{"formula": "Co7Sn3", "sg": "C2/m", "xc": "hybrid DFT (HSE06)", "calculated bandgap energy [eV]": 0.00}
{"formula": "PbFCl-type LaSF", "case": "(001) in-plane biaxial strain of -0.5%", "xc": "hybrid DFT (HSE06)", "calculated bandgap energy [eV]": 2.15, "lab value": "unstrained LaSF (P4/nmm): optical gap = 2.8 eV (at an unstated temperature)"}